First-principles data

C15 LaPt2 in #227 / DFT-LDA / formation energy: -1.09 eV per atom
gillespite (BaFeO10Si4) / revPBE+D3 (remark: D3 may have made this false) / formation energy: -2.56 eV per atom
red bronze KMo3O9 in C2/m / rev-vdW-DF2 / formation energy: -2.14 eV per atom
Nb5Si3 in #140 / DFT (PBEsol) / formation energy: -0.73 eV per atom; vs measured: formation enthalpy -452.2 kJ/mol
natrotantite (Na2O11Ta4) / HSE06+D3 / formation energy: -2.83 eV per atom
klockmannite CuSe / DFT (r2SCAN) / formation energy: -0.19 eV per atom; vs measured: formation enthalpy -39.6 kJ/mol (at 298 K, by calorimetry)
beta-GaLiO2 / HSE06+D3 / formation energy: -2.18 eV per atom
Hf5Sn3 in #193 / hybrid DFT (HSE06) / formation energy: -0.46 eV per atom
Mn2Ta Laves phase / DFT-LDA / formation energy: -0.22 eV per atom; vs measured: formation enthalpy -43.51 kJ/mol (C14 Laves, MgZn2-type, high-temperature direct synthesis calorimetry)
HfAu3 in Pmmn / rVV10 / formation energy: -0.46 eV per atom
gamma-CuI in F-43m / rVV10 / formation energy: -0.12 eV per atom; vs measured: formation enthalpy -68 kJ/mol (zincblende)
beta-Na2S2 / r²SCANh / formation energy: -1.02 eV per atom; vs measured: formation enthalpy -398 kJ/mol (powder, 298.15 K, experimental value quoted from the National Bureau of Standards tables)
chalcopyrite AgAlS2 / PBE+D3 / formation energy: -0.76 eV per atom
antifluorite Na2Se / DFT (r2SCAN) / formation energy: -1.27 eV per atom; vs measured: formation enthalpy -343 kJ/mol (cubic, 298 K)
NaSb in #14 / BLYP / formation energy: -0.39 eV per atom; vs measured: formation enthalpy -66.11 kJ/mol (selected value of Hultgren et al.)
PbSe2Ta in #187 / optB88-vdW / formation energy: -0.67 eV per atom
tetragonal F4LiLu / BEEF-vdW / formation energy: -3.83 eV per atom
MgBr2 in P-3m1 / OFR2 / formation energy: -1.56 eV per atom; vs measured: formation enthalpy -524.26 kJ/mol (hexagonal, 298.15 K)
MAX-phase AlNTi2 / LAK / formation energy: -1.21 eV per atom
Au2Tm in #139 / rVV10 / formation energy: -0.90 eV per atom
Cs2Ge3Se8Zn in #19 / hybrid DFT (HSE06) / formation energy: -0.75 eV per atom
La4Cu6MnS10 in P-1 / DFT (PBE) / formation energy: -1.20 eV per atom
cubic CrN / r²SCAN+D4 / formation energy: -0.93 eV per atom; vs measured: formation enthalpy -121 kJ/mol (298 K)
In4P6S18 in #14 / vdW-DF3-opt2 / formation energy: -0.39 eV per atom
fergusonite LaNbO4 / revPBE / formation energy: -3.01 eV per atom
full-Heusler MnRh2Sn / vdW-DF-cx / formation energy: -0.42 eV per atom
tetragonal BaC2 / DFT (r2SCAN) / formation energy: -0.08 eV per atom; vs measured: formation enthalpy -18 kcal/mol, or -0.26 eV/atom (298 K)
wurtzite MgTe / vdW-DF3-opt2 / formation energy: -0.87 eV per atom; vs measured: formation enthalpy -209.3 kJ/mol (wurtzite, 298 K)
HfInPd2 in #225 / PET-MAD (a learned potential that was trained on r²SCAN), at its own relaxed structure and not DFT's / formation energy: -0.73 eV per atom
La2O6S in #15 / revPBE+D3 / formation energy: -2.72 eV per atom
B2H4O4 in #14 / BLYP (remark: it relaxed far from the starting structure) / formation energy: -1.41 eV per atom; vs measured: B2H4O4 (phase not stated): formation enthalpy -1410 kJ/mol (single crystal, 298.15 K, solution reaction calorimetry)
Bi2O2Se in #139 / revPBE+D3 / formation energy: -1.02 eV per atom; vs measured: formation enthalpy -437.7 kJ/mol (298 K, temperature dependence of measured decomposition pressure)